Simulation summary

| compound | space group | system | functional | remark | result | experiment |
|---|---|---|---|---|---|---|
| Fe<sub>2</sub>O<sub>5</sub>Ti | #63 | +3% biaxial strain in the (100) plane, other dimensions held | PBEsol | doubtful | calculated direct gap E<sub>g</sub>,dir 0.650 eV | unstrained Fe2O5Ti (alloy, Cmcm): smallest direct gap = 2.16 eV (diffuse reflectance) |
| GeSb<sub>4</sub>SnTe<sub>8</sub> | - | 2D sheet, -1.6% uniaxial strain in its plane, at right angles to a shortest lattice vector | PBE | - | transverse in-plane strain ε<sub>trans</sub> 0.428 % | - |
| MoSe<sub>4</sub>Te<sub>4</sub>W<sub>3</sub> | #25 | -1.5% biaxial strain in the (010) plane | PET-OMat-S+D3(BJ) (machine-learned potential) | - | strain-induced change in total energy 5.349 meV/atom; average in-plane normal stress (+ tensile, − compressive) -2.575 GPa | - |
| Ag3VO4 | P-1 | +3% biaxial strain in the (001) plane | r2SCAN | - | distance from Ag to its farthest first-shell neighbor 2.487 angstrom; out-of-plane strain normal to (001) -2.980 % | - |
| CrGe<sub>3</sub>La | #194 | -1.5% biaxial strain in the (11-20) plane | PBE | - | cell parameter a 6.153 angstrom; lattice parameter c 5.672 angstrom; crystal density 7.218 g/cm^3; avg. NN distance r<sub>NN</sub> 2.609 angstrom; d<sub>min</sub>(Ge–first shell) 2.479 angstrom; distance from Ge to its farthest first-shell neighbor 2.657 angstrom | unstrained CrGe3La (hexagonal perovskite, P63/mmc): a = 6.169, c = 5.752 Å (5 K, neutron powder diffraction) |
| AlCuPt | #216 | - | LDA | without LO-TO splitting | top zone-centre optical mode 282 cm^-1 | - |
| I<sub>3</sub>P | #173 | - | r2SCAN+D3(BJ) | - | directionally averaged hole effective mass (harmonic mean) 1.833 mₑ; G<sub>Hill</sub> 5.51 GPa; aggregate Young's modulus Y (VRH) 13.47 GPa; stiffness matrix element C11 17.47 GPa; stiffness matrix element C12 4.17 GPa | - |
| NiPtSi<sub>2</sub> | #26 | at 5 GPa | PBEsol | - | density of states N(E) averaged over approximately E<sub>F</sub> ± 0.2 eV 0.222 states/eV per atom | - |
| RbV2O5 | Pmmn | - | HSE03 | doubtful: a reported test of magnetic order or of stability may not show what is said of it | net magnetization 0.12 μ_B/atom | - |
| MgO<sub>2</sub>Zn | #115 | -2% biaxial strain in the (001) plane | SCAN | - | strain-induced change in total energy 4.000 meV/atom; average in-plane normal stress (+ tensile, − compressive) -2.332 GPa | - |
| AlCr<sub>4</sub>CuS<sub>8</sub> | #216 | at 8 GPa | SCAN | - | calculated electronic band gap 0.35 eV | - |
| Al<sub>2</sub>GeO<sub>7</sub>Si | #8 | - | MACE-MPA-0 (machine-learned potential) | - | cell volume per atom 10.8 Å^3/atom | - |